Computed values

MgCoO3 (R-3) by DFT-PBEsol → largest local spin magnetic moment μ_spin 0.704 Bohr magnetons
FeB (Cmcm), Ni_Fe, 1 out of 12 by DFT-HSE06 (remark: doubtful) → substitutional energy 0.05 eV
GaBNP (P3m1), (11-20) surface, film thickness 9.5 Å by DFT (LDA) (remark: doubtful: it includes the strain energy of another functional's geometry) → surface energy 1.29 J/m^2
güggenite (MgCu2O3), (010) surface, film thickness 4.7 Å by DFT-PBEsol → workfunction 5.72 eV
MgSn5 (P-62m) by HSE12s (remark: doubtful) → DOS within ~0.4 eV of EF 0.441 states/eV per atom
SnHfS3 (Pnma) by DFT-r2SCAN → theoretical density 5.318 g cm⁻³, mean distance to the closest neighbouring atom 2.545 angstrom, lattice constant a 9.381 angstrom, cell length b 3.701 angstrom, unit-cell parameter c 14.15 angstrom, avg. distance from Hf to its 6 NNs 2.548 angstrom [expt.: density = 5.578 g/cm³ (orthorhombic, calculated from X-ray cell), a = 9.139, b = 3.694, c = 13.875 Å (diffraction, on the paper's own axes)]
Nb5Fe (Cmmm) by MS-B86bl → total magnetic moment per atom 0.08 μB per atom
MnC2O6 (R-3), 2D form, 4-layer stack by rVV10 → calculated energy band gap 1.50 eV